First-principles data

BN (boron nitride) [Fmm2, orthorhombic]; vdW-DF-cx; mean atomic volume 9 Å³/atom; vs measured: BN (F-43m): volume 5.91 Å³/atom (diffraction)